Calculated properties

1. Ir1 Li2 N1 in Immm: linear response in PBEsol dimensionless e-ph coupling constant 0.33
2. F1 Tl1 in Pmmn: r²SCAN+rVV10 wavenumber of the lowest optical phonon at the Γ point 59 1/cm, highest zone-centre phonon wavenumber with the longitudinal-optical (LO) correction 316 1/cm, smallest principal static dielectric constant 9.18
3. KMgH3 in Pm-3m: rev-vdW-DF2 total magnetic moment per atom 0.00 μB per atom
4. CsCl-type LuPd: r2SCAN atomic volume 19.9 Å³ per atom [experiment: volume 20.04 Å³/atom (diffraction)]
5. Cd1 Li2 O4 Si1 in Pmn2$_{1}$: r²SCAN, for one domain at 0 K abs(d$_{33}$) 9.4 pC/N
6. wolframite-type InTaO$_{4}$: r²SCAN+rVV10 atomic volume 12.0 Å³ per atom [experiment: volume 11.98 Å³/atom (diffraction)]
7. B2 F7 K1 in C2: r²SCAN+rVV10 atomic volume 14.5 Å³ per atom
8. Al1 Ge1 Mg1 in P4/nmm: r2SCAN total solar absorptance of a smooth, flat surface 33 %, negative of the ratio of the real to the imaginary part of the permittivity at 532 nm 0.00, power reflection coefficient at 532 nm 46 %, visible light transmittance of a film 10 nm thick 29 %, polarised reflectance contrast ΔR at 532 nm 15 points, second-largest principal plasma energy ħω_p as a fraction of the largest 1
9. Ga1 Na1 O1 Se1 in R3m: r2SCAN calculated density 3.44 g/cc, E$_{hull}$ (compound itself excluded from the hull) 6 meV atom⁻¹, crystal binding energy relative to isolated atoms 3.86 eV/atom
10. As2 O6 Pd1 in P-31m: HSE06 theoretical electronic band gap 3.46 eV
11. B2 S1 Zr2 in P-6m2: r2SCAN minimum over directions of the r2SCAN phonon-limited resistivity ρ at room temperature 13.79 μΩ·cm
12. As1 H1 Si1 in P3m1: at 0 K, PBEsol largest linear electro-optic coefficient at constant strain 3.24 pm/V, maximum clamped electro-optic figure of merit n³r 28.7 pm/V, maximum clamped n³r/ε (ε along the applied field) 6.67 pm/V